{"compound": "half-Heusler YNiBi", "system": "external pressure of 8 GPa", "method": "DFT-r2SCAN", "mean electron mass [m_e]": 0.68}
{"compound": "barium lanthanum silver sulfide (BaLaAgS3)", "space_group": "Cmcm, #63", "method": "SevenNet-l3i5 (machine-learned potential)", "bulk modulus [GPa]": 45}
{"compound": "Ba2Zn3Sn", "space_group": "Pmm2", "method": "DFT-HSE06", "calculated band gap [eV]": 0.0}
{"compound": "La2Co4Sb3As", "space_group": "Amm2, #38", "method": "MACE-MPA-0 (machine-learned potential)", "energy of formation [eV/atom]": -0.6}
{"compound": "Cs2HgGeSe4", "space_group": "I-4, #82", "method": "DFT-r2SCAN", "mean electronic relative permittivity": 5.696, "long-wavelength refractive index (mean over directions)": 2.386}
{"compound": "intermetallic Zr6RhSn", "space_group": "Pm-3, #200", "method": "DFT-PBEsol", "bulk modulus [GPa]": 121}
{"compound": "intermetallic Ta5Ru", "space_group": "Cmmm, #65", "system": "uniaxial strain ∥ [100]: +1.5%", "method": "PET-OMat-S (machine-learned potential)", "remark": "without LO-TO splitting", "top optical phonon [cm-1]": 190}
{"compound": "intermetallic SrAu2Ga", "space_group": "R-3m, #166", "method": "DFT-HSE06", "calculated band gap [eV]": 0.0}
{"compound": "intermetallic PdSn", "space_group": "P63/mmc, #194", "system": "using the AuSn cell parameters", "method": "SG4", "density of states within about 0.2 eV of the Fermi level [states/eV per atom]": 0.511, "mean Fermi velocity [10⁵ m/s]": 8.064}
{"compound": "ordered GaSe0.5S0.5", "space_group": "R3m, #160", "system": "uniaxial strain ∥ [1-100]: -1%", "method": "rVV10", "volume [Å³/atom]": 24}
{"compound": "calcium cobalt carbide (Ca3CoC4)", "space_group": "C2/m, #12", "method": "PBEsol+SOC", "density of states within about 0.2 eV of the Fermi level [states/eV per atom]": 0.317}
{"compound": "intermetallic BaCu2Al", "space_group": "R-3m, #166", "system": "uniaxial strain ∥ [0001]: +2.25%", "method": "HSEsol", "density of states within about 0.2 eV of the Fermi level [states/eV per atom]": 0.431, "mean Fermi velocity [10⁵ m/s]": 6.782, "energy relative to the unstrained cell [meV/atom]": 3.047, "uniaxial stress, positive in tension [GPa]": 1.965}
{"compound": "CsRb3AuI2Cl", "space_group": "Pm", "method": "DFT-r2SCAN", "mean distance from Rb to its 6 nearest neighbours [Å]": 3.575, "mean distance from Cs to its 6 nearest neighbours [Å]": 3.668}
{"compound": "sodium cadmium fluoride (Na3CdF6)", "space_group": "R3, #146", "method": "DFT (LDA)", "remark": "doubtful: it includes the strain energy of another functional's geometry", "energy of formation [eV/atom]": -2.4}
{"compound": "Au2ZnSnSeTe3", "space_group": "Cm, #8", "method": "DFT-HSE06", "energy of formation [eV/atom]": -0.3}
{"compound": "BaCaS2", "space_group": "R-3m", "system": "+1.6% biaxial strain in the (0001) plane, other dimensions held", "method": "PET-MAD-S 1.6 (machine-learned potential)", "lowest optical phonon at the zone centre (negative if imaginary) [cm⁻¹]": 102.9}
{"compound": "Ti4BN3", "space_group": "R-3m, #166", "method": "PET-OMAD-S (machine-learned potential)", "lowest optical phonon at the zone centre (negative if imaginary) [cm⁻¹]": 169.6}
{"compound": "CsLi2TeCl", "space_group": "I4mm", "method": "PET-OMAD-S (machine-learned potential)", "remark": "without LO-TO splitting", "top optical phonon [cm-1]": 379}
{"compound": "Ga5N3As2", "space_group": "R3m, #160", "system": "(10-10)-plane biaxial strain: -1%", "method": "CHGNet 0.3.0 (machine-learned potential)", "remark": "without LO-TO splitting", "top optical phonon [cm-1]": 509}
{"compound": "calcium lead telluride (CaPbTe2)", "space_group": "Cmmm, #65", "method": "r2SCAN-L", "calculated band gap [eV]": 1.3}
{"compound": "scandium gallium aluminum nitride (Sc2GaAlN4)", "space_group": "P4/mmm, #123", "system": "external pressure of 2.5 GPa", "method": "DFT-r2SCAN", "calculated smallest direct gap [eV]": 1.214}
{"compound": "Co5Si", "space_group": "Cmmm", "method": "DFT-HSE06", "remark": "doubtful", "lowest optical phonon at the zone centre (negative if imaginary) [cm⁻¹]": 183.5}
{"compound": "Hf4N4At3Br", "space_group": "Fmm2, #42", "method": "HSE06+D3(BJ)", "calculated band gap [eV]": 2.1}
{"compound": "lithium oxide (Li2O)", "space_group": "P42/mnm, #136", "system": "(001)-plane biaxial strain: +3%", "method": "PET-OMAD-S (machine-learned potential)", "volume [Å³/atom]": 10, "experiment": "unstrained Li2O (Fm-3m): volume 8.26 Å³/atom (diffraction)"}
{"compound": "ScBS3", "space_group": "C2/m, #12", "method": "DFT-PBEsol", "calculated smallest direct gap [eV]": 1.167}
{"compound": "KNaAl2Po3Te", "space_group": "C2, #5", "method": "DFT-HSE06", "calculated band gap [eV]": 1.8}
{"compound": "intermetallic Pt3Ni2In", "space_group": "P4/mmm, #123", "method": "MS0", "net moment [μB/atom]": 0.5}
{"compound": "gadolinium tin nitride (GdSnN)", "space_group": "P4/nmm, #129", "system": "external pressure of 2 GPa", "method": "HSEsol", "calculated band gap [eV]": 0.0}
{"compound": "rubidium copper hafnium sulfide (Rb2Cu2HfS4)", "space_group": "C222, #21", "system": "uniaxial strain ∥ [001]: +3%", "method": "DFT-r2SCAN", "lowest optical phonon at the zone centre (negative if imaginary) [cm⁻¹]": 52.48}
{"compound": "SnHfSiGeO7", "space_group": "P1, #1", "method": "DFT-r2SCAN", "remark": "without LO-TO splitting", "top optical phonon [cm-1]": 954}
{"compound": "AlGa3PAs2Sb", "space_group": "P1", "method": "DFT-PBEsol", "hole mass (harmonic mean over directions) [m_e]": 0.127, "shear modulus (Hill average) [GPa]": 40.33, "Young's modulus (Hill average) [GPa]": 101.0, "highest zone-centre vibration of the computed cell [cm⁻¹]": 394.7, "energy of mixing from Ga4PAs2Sb and Al4PAs2Sb in the I-4 structure [meV/atom]": 2.970, "Poisson's ratio (Hill average)": 0.252}
{"compound": "cesium silver magnesium telluride (CsAgMgTe2)", "space_group": "I-4m2, #119", "system": "uniaxial strain ∥ [100]: +1.5%", "method": "DFT-PBEsol", "calculated band gap [eV]": 1.6}